Within GFN1-xTB (tight binding), IrNi3Si4 (space group Cc) (+1.6% uniaxial strain along [001]) is found to have an energy relative to the unstrained cell of 1.461 meV/atom and a uniaxial stress, positive in tension of 1.780 GPa.
GaN (biaxially strained by +2.4% in the (11-20) plane) was studied in DFT-PBE, where its lowest optical phonon at the zone centre (negative if imaginary) equals 136.2 cm⁻¹.
Within DFT-PBEsol, hexagonal MoSn2 (space group P6222) (biaxially strained by -1.6% in the (0001) plane) is found to have an energy relative to the unstrained cell of 8.430 meV/atom and a mean in-plane stress, positive in tension of -4.581 GPa.
Within DFT (r2SCAN), rhombohedral ordered In0.5Ga0.25Al0.25P (space group R3m) (lattice fixed to that of In2GaAlAs4) is found to have a mean distance to the nearest neighbour of 2.494 Å and a mean distance from the P site to its 4 nearest neighbours of 2.553 Å.
Within DFT-PBE, monoclinic Na3Ag2Cl5 (space group C2/m) is found to have a mean electron effective mass of 0.38 electron masses.
cubic VGe3 (space group Pm-3n) was studied in DFT-PBE (remark: doubtful: it includes the strain energy of another functional's geometry), where its formation energy equals 0.2 eV per atom.
Within DFT-PBE, rhombohedral Zr2Ti4NbN7 (space group R-3m) (biaxially strained by +1% in the (0001) plane) is found to have a volume of 11 Å³ per atom.
monoclinic MgCd2MnS4 (space group Pm) was studied in hybrid DFT (HSE06), where its theoretical band gap equals 2.5 eV.
Within DFT (r2SCAN), trigonal Pt3Ni4Ge3Si (space group P3m1) (biaxially strained by -0.8% in the (0001) plane) is found to have a density of states within about 0.4 eV of the Fermi level of 0.409 states/eV per atom.
tetragonal ordered CsI0.5Br0.5 (space group P4/mmm) was studied in DFT-PBEsol, where its mean electron effective mass equals 0.29 electron masses.
Within DFT-PBE, ferroelectric orthorhombic ZrO2 (uniaxial strain ε = -1.6% along [001]) is found to have a lowest optical phonon at the zone centre (negative if imaginary) of 120.1 cm⁻¹, a mean electronic relative permittivity of 5.463 and a long-wavelength refractive index (mean over directions) of 2.337. As measured, unstrained ZrO2 (phase not stated) has an electronic permittivity of 4.8 (from refractive index squared) and a refractive index of 2.19 (average index).
cubic Li2AgIn (space group F-43m) was studied in DFT (r2SCAN), where its elastic constant C44 equals 40.13 GPa and its Poisson's ratio (Hill average) equals 0.308.
orthorhombic MgSiN2 (space group Pna21) was studied in PBE0, where its theoretical smallest direct gap equals 6.716 eV. As measured, MgSiN2 (Pna21) has a smallest direct gap of 6.35 eV (film, optical transmittance).
10H-ZnS (space group P63mc) (ε = +4.5% along [0001], all other strain components zero) was studied in DFT-PBE, where its energy relative to the unstrained cell equals 15.84 meV/atom and its uniaxial stress, positive in tension equals 5.404 GPa.
orthorhombic MnFe2 (space group Fmmm) (biaxially strained by +0.8% in the (010) plane) was studied in DFT-PBE, where its lattice constant a equals 2.819 Å, its lattice constant b equals 3.953 Å, its lattice constant c equals 12.17 Å, its density equals 8.164 g/cm³, its mean distance to the nearest neighbour equals 2.428 Å and its shortest distance from Fe to its first shell of neighbours equals 2.428 Å.
Within MACE-MPA-0+D3(BJ) (machine-learned potential), NaLiS2 (space group P63/mmc) is found to have a volume of 18 Å³ per atom.
Within DFT-PBEsol, orthorhombic ordered Hf0.5Zr0.25Ti0.25O2 (space group C222) ((001) plane strained biaxially by +1.5%, remaining dimensions unchanged) (remark: doubtful) is found to have a hole mass (harmonic mean over directions) of 2.531 m_e.
orthorhombic TiNbSi4 (space group F222) (uniaxial strain ε = +0.8% along [100]) was studied in DFT-PBEsol, where its longest distance from Si to its first shell of neighbours equals 3.237 Å and its mean transverse strain equals -0.112 %.
Within PBE+D3(BJ), hexagonal AlVTe4 (space group P-6m2) is found to have a density of states within about 0.2 eV of the Fermi level of 0.574 states/eV per atom, a spin polarisation near the Fermi level of -30.60 % and a largest spin moment on one atom of 0.922 μB.
orthorhombic Sn3SSe2 (space group Fmmm) was studied in DFT-PBEsol, where its lattice constant a equals 5.889 Å, its lattice constant b equals 5.891 Å, its lattice constant c equals 17.67 Å, its density equals 5.918 g/cm³ and its mean distance to the nearest neighbour equals 2.911 Å.
Within SevenNet-l3i5 (machine-learned potential), Mn3NiN (space group P-4m2) (+2.4% biaxial strain in the (001) plane, other dimensions held) (remark: doubtful) is found to have an energy relative to the unstrained cell of 12.29 meV/atom and a mean in-plane stress, positive in tension of 6.625 GPa.
cubic PbF2 (space group Fm-3m) was studied in DFT-PBE, where its volume equals 18 Å³ per atom. When it is measured, the volume is 17.38 Å³/atom (diffraction).
Within DFT-PBEsol, hexagonal K5AgTe3 (space group P-62m) is found to have a theoretical smallest direct gap of 1.183 eV.
trigonal ZrTaNb4N6 (space group P3m1) (at p = 20 GPa) was studied in DFT-PBEsol, where its density of states within about 0.4 eV of the Fermi level equals 0.414 states/eV per atom.